B1 lead telluride, +2.25% axial strain in the [110] direction by WC -> V/N 34.1 A^3/atom [experiment: unstrained PbTe (Fm-3m): volume = 33.73 Å³/atom (diffraction)]
B7NP6 (I-4m2), -1.2% uniaxial strain along [001] by HSE06 hybrid DFT -> V/N 10.6 A^3/atom
Al2In2NP3 (C2) by HSE06 hybrid DFT -> V/N 19.8 A^3/atom
Cd2GeSiSb4 (I-4) by DFT (PBEsol) -> V/N 30.4 A^3/atom
HgMgO2 (R-3m), at p = 16 GPa by AM05 -> V/N 11.8 A^3/atom
Co3MnB2 (Fmm2) by DFT (PBEsol) -> V/N 8.6 A^3/atom
CuPS4 (P-1) by PET-OMAD-S+D3(BJ) (machine-learned potential) -> V/N 21.3 A^3/atom
chalcopyrite BeSiP2 by MS-B86bl -> V/N 16.9 A^3/atom
HfTiRu2 (Fm-3m), +2.4% biaxial strain in the (001) plane by HSE06 hybrid DFT -> V/N 16.2 A^3/atom
barium zirconium sulfide (R-3c) by r2SCAN+D3(BJ)-ATM -> V/N 24.9 A^3/atom
AlTi2N (P63/mmc), -2% axial strain in the [1-100] direction by HSE06 hybrid DFT -> V/N 12.7 A^3/atom
NbB4 (C2/m) by PET-MAD-S 1.6 (machine-learned potential) -> V/N 9.0 A^3/atom
Al3B2As5 (Imm2), under biaxial strain of -3% in the (100) plane by HSE06 hybrid DFT -> V/N 18.1 A^3/atom
InGa2Al2Sb5 (Imm2) by DFT (PBEsol) -> V/N 30.0 A^3/atom
Sn3Ge3Pb4 (R3m) by HSE06 hybrid DFT -> V/N 33.7 A^3/atom
delta-rubidium lead iodide by MACE-MPA-0 (machine-learned potential) -> V/N 46.5 A^3/atom
NOClF4 (I4cm), at p = 1.5 GPa by PET-OMAD-S+D3(BJ) (machine-learned potential) -> V/N 13.2 A^3/atom
Al9Nb2Ti (Fmmm), at p = 10 GPa by r2SCAN+SOC -> V/N 14.7 A^3/atom
chalcopyrite AgAlS2 (I-42d), +1% uniaxial strain along [001] by r2SCAN meta-GGA -> V/N 21.3 A^3/atom [experiment: unstrained AgAlS2 (I-42d): volume = 20.80 Å³/atom (diffraction)]
Li2H6PtO6 (P-3) by r2SCAN+D3(BJ) -> V/N 7.2 A^3/atom
Al2Ga3AsSb4 (R3m), -0.8% axial strain in the [0001] direction by HSE06 hybrid DFT -> V/N 27.8 A^3/atom
GaPt2Ca2 (C2/m) by PET-OMat-S (machine-learned potential) -> V/N 21.7 A^3/atom
NiWS4 (P2/c) by DFT (PBEsol) -> V/N 15.8 A^3/atom
Co9TiTa2 (P-3m1), under biaxial strain of +3% in the (0001) plane by DFT (PBEsol) -> V/N 11.9 A^3/atom